Simulation summary

According to MS0, a neutral Mn-on-Mg antisite defect (MnMg) in MgMnPd6 (I4mm, no. 107) (supercell size: 32 atoms) has a DOS near EF (about ±0.4 eV) of 0.699 states/eV per atom, a spin polarization around the Fermi energy of -11.79 %, a total magnetization of the cell of 27.33 Bohr magnetons and a max. atomic spin moment ms of 4.196 Bohr magnetons. According to r2SCAN, Ga2S3 (Cm) (remark: doubtful: it includes the strain energy of another functional's geometry) has an enthalpy of formation of -0.82 eV/atom. Experimentally, Ga2S3 (Cc) has a formation enthalpy of -516 kJ/mol (298 K, thermochemical tables). According to ωB97X, Sr2Bi2O2S3 (C2/m, no. 12) has a calculated maximum bandgap in the neighbourhood of the Fermi energy of 6.224 eV and a calculated occupied-unoccupied gap of 6.224 eV. At the HSE06 level, IrPt3Ni3(0001) (R-3, no. 148) (8.6 Å slab) shows a DOS near EF (about ±0.2 eV) of 0.308 states/eV per atom, a spin polarization around the Fermi energy of -29.21 % and a max. atomic spin moment ms of 1.339 Bohr magnetons.